Computed values

At the MACE-MPA-0 (machine-learned potential) level, orthorhombic C2 Ge1 O6 (space group No. 21) (remark: without LO-TO splitting) shows a highest optical phonon frequency at Γ of 1123 1/cm.

At the PET-OMat-S (machine-learned potential) level, purple plague (AuAl2) ([001] axis strained uniaxially by +0.8%) (remark: without LO-TO splitting) shows a highest optical phonon frequency at Γ of 235 1/cm.

At the DFT (r2SCAN) level, hexagonal Be1 Si1 Zr1 (space group No. 194) (+1.5% equibiaxial strain in (10-10)) (remark: without LO-TO splitting) shows a highest optical phonon frequency at Γ of 672 1/cm.

According to PET-OMAD-S (machine-learned potential), tausonite (SrTiO3) ([111] axis strained uniaxially by -1.6%) (remark: without LO-TO splitting) has a highest optical phonon frequency at Γ of 535 1/cm. Experimentally, unstrained SrTiO3 (cubic perovskite, Pm-3m) has a highest zone-centre phonon of 544 cm⁻¹ (single crystal, 300 K, infrared ellipsometry).

At the DFT-PBE level, a sheet of Ge1 Se1 (in-plane εxx = εyy = +3%) (remark: without LO-TO splitting) shows a highest optical phonon frequency at Γ of 235 1/cm.

According to MACE-MPA-0+D3(BJ) (machine-learned potential), monoclinic N5 Sc3 Y2 (space group No. 12) (remark: without LO-TO splitting) has a highest optical phonon frequency at Γ of 571 1/cm.

At the DFT (r2SCAN) level, TaNbCN (space group Pmm2) (+2.4% biaxial strain in the (010) plane) (remark: without LO-TO splitting) shows a highest optical phonon frequency at Γ of 598 1/cm.

At the rigid-ion Morse (force field) level, tetragonal Ba2 O9 Sr1 Zr3 (space group No. 123) (remark: without LO-TO splitting) shows a highest optical phonon frequency at Γ of 880 1/cm.

According to DFT-PBEsol, rhombohedral C1 Nb1 P1 Ti1 (space group No. 160) (remark: without LO-TO splitting) has a highest optical phonon frequency at Γ of 588 1/cm.

At the DFT-PBE level, tetragonal Al1 N2 Sc1 (space group No. 123) (remark: without LO-TO splitting) shows a highest optical phonon frequency at Γ of 615 1/cm.

At the DFT-PBEsol level, scheelite-type YVO4 (space group No. 88) (remark: without LO-TO splitting) shows a highest optical phonon frequency at Γ of 829 1/cm. Experiment gives YVO4 (I41/a) a highest zone-centre phonon of 829 cm⁻¹ (Raman).

At the SevenNet-l3i5 (machine-learned potential) level, SrZrCu4Si4 (space group P4mm) (remark: without LO-TO splitting) shows a highest optical phonon frequency at Γ of 351 1/cm.

According to SevenNet-0 (machine-learned potential), rhombohedral Ge1 Mg2 O6 Sn1 (space group No. 146) (remark: without LO-TO splitting) has a highest optical phonon frequency at Γ of 628 1/cm.

At the DFT-PBE level, a sheet of Ge2 S1 Se1 (remark: without LO-TO splitting) shows a highest optical phonon frequency at Γ of 311 1/cm.

According to DFT (LDA), SnMoS4 (space group P-6m2) (+3% uniaxial strain along [0001]) (remark: without LO-TO splitting) has a highest optical phonon frequency at Γ of 432 1/cm.

At the DFT-PBE level, hexagonal Cu1 O2 Sc1 (space group No. 194) (constrained to the CuGaO2 lattice) (remark: without LO-TO splitting) shows a highest optical phonon frequency at Γ of 790 1/cm.